Simulation summary

compound  space group  experimental value  method  result
1T'-tantalum ditelluride  C2/m  volume = 26.32 Å³/atom (diffraction)  r2SCAN+rVV10  average volume per atom 26.7 Å3/atom
triclinic La₇Se₁₀  P1̄  -  r2SCAN  modulus of rigidity 19 GPa; Young's modulus (Y) 50 GPa